DFT results

[r²SCAN] SnSSe, sheet, -1.2% biaxial strain in its plane (remark: doubtful): CBM depth below vacuum = 4.99 eV
[SevenNet-l3i5 (machine-learned potential)] hexagonal EuCoPdAl9 (P-6m2, no. 187): mean atomic volume = 18.2 Å³ per atom
[r²SCAN] ScTaO4 (Cmc21), at 15 GPa (remark: doubtful): hole effective mass (harmonic mean over directions) = 1.966 m_0
[GGA-PBEsol] SrPbTi2O6 (P4/mmm), +1.5% biaxial strain in the (001) plane: strain-induced change in total energy = 5.828 meV/atom, average in-plane stress (tensile positive) = 5.109 GPa
[rigid-ion Morse (force field)] orthorhombic ordered Ge0.25Si0.75O2 (Immm, no. 71), under biaxial strain of +3% in the (010) plane: softest optical mode frequency at q = 0 (negative if unstable) = -154.1 1/cm
[PBE+rVV10L] monoclinic SnZnO2 (P21/m, no. 11): hole effective mass (harmonic mean over directions) = 1.370 m_0
[GGA-PBE] B2 CoGa (Pm-3m), -1.2% uniaxial strain along [110]: density of states N(E) averaged over approximately EF ± 0.2 eV = 0.615 states/eV per atom, Fermi velocity averaged over the Fermi surface = 2.731 10⁵ m/s, strain-induced change in total energy = 0.685 meV/atom, uniaxial stress σ (positive in tension) = -1.451 GPa
[GGA-PBE] cubic BaSrMgTeO6 (F-43m, no. 216): ΔHf = -2.27 eV per atom
[LDA] trigonal CSi5 (P3m1, no. 156): incompressibility = 109 GPa
[GGA-PBEsol] monoclinic MgSnO2 (Pm, no. 6): calculated band gap = 1.11 eV
[GGA-PBEsol] Al2Cu (C2/m): d_min(Cu–any atom) = 2.615 angstrom
[GGA-PBE] tetragonal InGa5Al2N8 (I-4m2, no. 119): conduction-band effective mass = 0.19 m_0
[PET-OMAD-S (machine-learned potential)] trigonal LiBSe2 (P3m1, no. 156) (remark: without LO-TO splitting): ω_max(Γ) = 773 1/cm
[GFN1-xTB (tight binding)] beta-Si3N4, [0001] axis strained uniaxially by -1.5%: mean atomic volume = 11.2 Å³ per atom; vs experiment: unstrained Si3N4 (P63/m): volume = 10.42 Å³/atom (diffraction)
[GGA-PBEsol] As2Te3, ultrathin sheet, biaxial in-plane strain ε = +1.6% (remark: without LO-TO splitting): ω_max(Γ) = 208 1/cm
[PET-MAD-S 1.6 (machine-learned potential)] monoclinic TaNb5Bi6 (Cm, no. 8): mean atomic volume = 23.0 Å³ per atom
[GGA-PBE] rhombohedral RbYS2 (R-3m, no. 166) (remark: without LO-TO splitting): ω_max(Γ) = 263 1/cm
[GGA-PBE] CoCu2Al (P2/m): mean atomic volume = 12.0 Å³ per atom
[GGA-PBE] rhombohedral LaLuAl2O6 (R32, no. 155): hole effective mass (harmonic mean over directions) = 0.943 m_0
[HSE06@PBE] trigonal ZrMo2O8 (P-3m1, no. 164), under biaxial strain of -1.5% in the (0001) plane: calculated minimum direct band gap = 4.976 eV
[PW91] orthorhombic CdHgZnTe3 (Imm2, no. 44): conduction-band effective mass = 0.04 m_0
[GGA-PBEsol] paraelectric LiNbO3, P = 16 GPa: mean atomic volume = 9.7 Å³ per atom; vs experiment: LiNbO3 (R-3c) at ambient pressure: volume = 10.29 Å³/atom (diffraction)
[PBE+D3(BJ)] trigonal WReSeTe3 (P3m1, no. 156): lattice constant a = 3.417 angstrom, unit-cell parameter c = 13.48 angstrom, density ρ = 10.14 g/cm3, avg. NN distance rNN = 2.655 angstrom
[PET-MAD-S 1.6 (machine-learned potential)] tetragonal Cs2WF4Cl2 (P4/mmm, no. 123) (remark: doubtful: it relaxed to a cell whose proportions differ from the given one's by over 8%): mean atomic volume = 22.7 Å³ per atom
[MACE-MPA-0 (machine-learned potential)] Pd6GeSi2 (P-6): ΔHf = -0.65 eV per atom
[GGA-PBEsol] HfZrGe2O8 (C222): ΔHf = -2.53 eV per atom
[PW91] cubic NiAgCuAl (F-43m, no. 216): ΔHf = -0.05 eV per atom
[GGA-PBEsol] layered LiTiO2 (R-3m, no. 166): calculated band gap = 0.00 eV
[GGA-PBE] monoclinic NiAl5 (C2/m, no. 12): ΔHf = -0.15 eV per atom
[SevenNet-0 (machine-learned potential)] monoclinic ZrGeSi2O8 (C2, no. 5): mean atomic volume = 18.5 Å³ per atom
[GGA-PBE] tetragonal Ba2Hf2O5S (I4/mmm, no. 139), [110] axis strained uniaxially by -0.75%: calculated band gap = 2.12 eV
[LDA] monoclinic TaVS5 (Pm, no. 6), P = 2.5 GPa: lattice constant a = 4.516 angstrom, lattice parameter b = 3.983 angstrom, unit-cell parameter c = 7.247 angstrom, density ρ = 5.002 g/cm3, avg. NN distance rNN = 2.264 angstrom, shortest bond length from S to its first coordination sphere = 2.191 angstrom